{"formula": "LaMn5P3", "sg": "Cmcm, #63", "xc": "DFT (PBE)", "volume [Å³/atom]": 14}
{"formula": "Hf2ZrNiSi4", "sg": "Pm", "xc": "DFT (r2SCAN)", "volume [Å³/atom]": 16}
{"formula": "HgCd3S2Se2", "sg": "P3m1", "case": "+2% biaxial strain in the (0001) plane", "xc": "DFT (r2SCAN)", "volume [Å³/atom]": 28}
{"formula": "InGaN2", "sg": "F-43m, #216", "xc": "GFN1-xTB (tight binding)", "volume [Å³/atom]": 15}
{"formula": "InAlSb2", "sg": "R3m, #160", "case": "+1.5% isotropic strain within the (0001) plane", "xc": "DFT (PBEsol)", "volume [Å³/atom]": 33}
{"formula": "HfRhGe", "sg": "P-62m, #189", "xc": "DFT (PBEsol)", "volume [Å³/atom]": 16}
{"formula": "CsInZr2O6", "sg": "P4/mmm, #123", "xc": "SevenNet-l3i5 (machine-learned potential)", "volume [Å³/atom]": 15}
{"formula": "GaInPSb", "sg": "Pmm2, #25", "xc": "DFT (PBE)", "volume [Å³/atom]": 28}
{"formula": "Hf2Ta3NbC6", "sg": "Pm", "case": "-1% biaxial strain in the (001) plane", "xc": "DFT (PBEsol)", "volume [Å³/atom]": 11}
{"formula": "B2 AgCd", "xc": "CHGNet 0.3.0 (machine-learned potential)", "volume [Å³/atom]": 20, "measured": "volume = 18.46 Å³/atom (diffraction)"}
{"formula": "Pb2FeNbO6", "sg": "P4/mmm, #123", "case": "+0.5% isotropic strain within the (100) plane", "xc": "SevenNet-0 (machine-learned potential)", "volume [Å³/atom]": 13}
{"formula": "cubic ScN", "xc": "MACE-MPA-0 (machine-learned potential)", "volume [Å³/atom]": 12, "measured": "volume = 11.39 Å³/atom (diffraction)"}
{"formula": "Al2PAs", "sg": "Cm, #8", "xc": "GFN1-xTB (tight binding)", "volume [Å³/atom]": 21}
{"formula": "InAlPSb", "sg": "R3m", "case": "+2% biaxial strain in the (0001) plane", "xc": "r2SCAN+D3(BJ)", "volume [Å³/atom]": 28}
{"formula": "Ti2MoAlC2", "sg": "P63mc", "case": "at 7.5 GPa", "xc": "DFT (r2SCAN)", "volume [Å³/atom]": 12}
{"formula": "WGe2", "sg": "I4/mmm, #139", "xc": "DFT (PBEsol)", "volume [Å³/atom]": 15}
{"formula": "wolframite NiWO4", "xc": "DFT (PBEsol)", "remark": "not the ground state", "volume [Å³/atom]": 10, "measured": "volume = 10.65 Å³/atom (diffraction)"}
{"formula": "Cr4V2Si5", "sg": "Ibam", "xc": "DFT (PBE)", "volume [Å³/atom]": 12}
{"formula": "KTi2TaO6", "sg": "P4mm, #99", "xc": "RPBE", "remark": "not the ground state", "volume [Å³/atom]": 15}
{"formula": "CdSnBr4", "sg": "P4/nmm, #129", "xc": "rVV10", "volume [Å³/atom]": 33}
{"formula": "GeCO4", "sg": "C2", "case": "at 5 GPa", "xc": "DFT (LDA)", "remark": "doubtful: it relaxed to a cell whose proportions differ from the given one's by over 8%", "volume [Å³/atom]": 11}
{"formula": "LiYV3O8", "sg": "P3m1, #156", "xc": "PBE+U", "volume [Å³/atom]": 12}
{"formula": "CsAlO2", "sg": "Fd-3m, #227", "xc": "WC", "volume [Å³/atom]": 17, "measured": "volume = 16.60 Å³/atom (diffraction)"}
{"formula": "GaN", "sg": "P-6m2, #187", "xc": "DFT (PBE)", "volume [Å³/atom]": 10, "measured": "GaN (P63mc): volume = 11.52 Å³/atom (diffraction)"}
{"formula": "B2 IrAl", "sg": "Pm-3m", "xc": "DFT (r2SCAN)", "volume [Å³/atom]": 13}
{"formula": "W6Ir5Pt", "sg": "Pmm2, #25", "case": "at 2.5 GPa", "xc": "DFT (PBE)", "volume [Å³/atom]": 15}
{"formula": "Cu2TlSe2", "sg": "I4/mmm", "case": "+3% uniaxial strain along [100]", "xc": "DFT (PBE)", "volume [Å³/atom]": 22}
{"formula": "ZnSnO2", "sg": "P4mm, #99", "case": "at 1 GPa", "xc": "PBE+D3(BJ)", "volume [Å³/atom]": 16}
{"formula": "Cu3Al5", "sg": "Pm, #6", "case": "+2% [100] uniaxial strain", "xc": "MACE-MPA-0 (machine-learned potential)", "volume [Å³/atom]": 14}
{"formula": "Li4SnSiP4", "sg": "Amm2, #38", "xc": "MACE-MPA-0 (machine-learned potential)", "remark": "doubtful: it relaxed to a cell whose proportions differ from the given one's by over 8%", "volume [Å³/atom]": 18}
{"formula": "SrCaTi2O6", "sg": "I-42m, #121", "xc": "rigid-ion Morse (force field)", "volume [Å³/atom]": 12}
{"formula": "Ga4TeSe3", "sg": "P3m1", "case": "-2.4% uniaxial strain along [11-20]", "xc": "SevenNet-l3i5+D3(BJ) (machine-learned potential)", "volume [Å³/atom]": 26}